Simulation summary

Compound  Symmetry  Case  Functional  Remark  Result  experiment
Co4NiIr  P-6  -  r2SCAN meta-GGA  -  largest atomic magnetic moment 2.00 μ_B; saturation magnetisation μ_0M_s 1.49 T; absolute value of the spin polarization at EF 63 %; magnetic energy difference ΔE = E_other − EFM (lowest-energy other order) 115 meV per magnetic atom  -
Sc2IrC2  I4/mmm  -  r2SCAN meta-GGA  -  atomic volume 13.4 Å³/atom  -
KBiF6  Fm-3m  -  r2SCAN meta-GGA  -  calculated minimum direct energy gap 4.20 eV  -
SbBrCl8  C2  -  r2SCAN+D4  -  magnetic moment per atom 0.00 μ_B/atom  -
PdCrO4  Cmmm  -  r2SCAN meta-GGA  -  ρ 6.18 g/cc; E_coh per atom 4.45 eV per atom  -
Sr2CeO4  Pbam  -  derived from the RPA on formation and cohesion (on PBEsol's orbitals)  -  formation energy per oxygen atom in the random phase approximation -5.74 eV  -
MnCoNiGa  F-43m  -  r2SCAN meta-GGA  -  atomic volume 11.8 Å³/atom  -
AuAsSe  P21/c  -  r2SCAN+rVV10  -  formation energy per atom -0.09 eV per atom  -
LiSeO3F  P1  -  r2SCAN meta-GGA  -  G 3.4 GPa; Young modulus 8 GPa  -
CsKAu2  Fm-3m  -  r2SCAN+rVV10  -  formation energy per atom -0.24 eV per atom  -
La2NiTiO6  P21/c  -  r2SCAN meta-GGA  -  atomic volume 12.1 Å³/atom  -
VO  Pm-3m  -  DFT (PBE)  -  atomic volume 10.0 Å³/atom  VO (Fm-3m): volume = 8.74 Å³/atom (diffraction)
CsKH2  P3m1  -  HSE06 hybrid DFT  -  calculated VBM–CBM gap 3.79 eV  -
CuS  P6522  -  DFT (PBE)  -  magnetic moment per atom 0.00 μ_B/atom  -
Rb2RhO2  C2/m  -  r2SCAN meta-GGA  the magnetic order is undecided  magnetic moment per atom 0.00 μ_B/atom  -
Ac2HfN2Se2  I4/mmm  -  r2SCAN+rVV10  -  ρ 9.16 g/cc; E_coh per atom 6.33 eV per atom  -
Rb2OSeCl4  Cmcm  -  G₀W₀@r2SCAN, before the exciton  -  calculated fundamental gap from G0W0 without electron–hole interaction 5.36 eV  -
ZnMnF4  P21/c  -  r2SCAN+U  -  atomic volume 12.3 Å³/atom  -
Ra3Cd2O3S2  R3m  -  r2SCAN meta-GGA  -  O-p weight at the VB edge 81 %  -
KTaCl6  P4/n  -  r2SCAN+rVV10  -  atomic volume 28.7 Å³/atom  -
Cs2SbCl6  P4/mmm  -  r2SCAN meta-GGA  -  ρ 3.43 g/cc; E_hull (compound itself excluded from the hull) -19 meV per atom; E_coh per atom 2.92 eV per atom; DOS at the Fermi level 0.32 per eV per atom  -
BaOs4Sb12  Im-3  -  r2SCAN+rVV10  -  magnetic moment per atom 0.00 μ_B/atom  -
Gd2AsCl2  P-3m1  -  r2SCAN+rVV10  -  formation energy per atom -2.19 eV per atom  -
Mn2TiVO6  P1  -  r2SCAN+U  -  largest atomic magnetic moment 4.11 μ_B; saturation magnetisation μ_0M_s 0.00 T; magnetic energy difference ΔE = E_other − EFM (lowest-energy other order) -15 meV per magnetic atom  -
K2PtS2  Immm  -  r2SCAN+rVV10  -  calculated VBM–CBM gap 1.49 eV  -
ZrPd2Zn  Pmma  -  r2SCAN meta-GGA  -  formation energy per atom -0.70 eV per atom  -
WMnP  Pnma  -  r2SCAN meta-GGA  -  G 110 GPa; Young modulus 284 GPa  -
Ca3Fe2O5Br2  I4/mmm  transition: Néel  r2SCAN+rVV10 fit to orders  -  θCW (fit to energies of magnetic configurations) -1544 K  -
K2PdSb2  Cmcm  spin-paired calculation  r2SCAN meta-GGA  -  atomic volume 33.0 Å³/atom  -
CrIr2O6  P42/mnm  -  r2SCAN+U  -  formation energy per atom -1.42 eV per atom  -
Li2LuYO4  Pc  -  HSE06 hybrid DFT  -  calculated VBM–CBM gap 5.70 eV  -
Na2CuFeF6  Fm-3m  -  r2SCAN+U  -  atomic volume 13.1 Å³/atom  -